Calculated properties

With r2SCAN, we obtain for MgCd4S3Te2 (space group R3m, No. 160) an orientationally averaged effective hole mass (harmonic average) of 0.359 m_e. Calculations on RbKBr2F2 (space group Cmcm, No. 63) (-1.5% equibiaxial strain in (100)) with PET-MAD-S 1.6+D3(BJ) (machine-learned potential) yield a strain energy of 2.230 meV per atom and a direction-averaged in-plane stress σ_ip (positive for tension) of -1.016 GPa. With r2SCAN, we obtain for Y4AgZn (space group P4/mmm, No. 123) a mean atomic volume of 27.0 Å³/atom. With revTPSS, we obtain for VRh (space group P4/mmm, No. 123) a mean atomic volume of 13.3 Å³/atom. In experiments on VRh (P4/mmm), the volume is 13.58 Å³/atom (diffraction).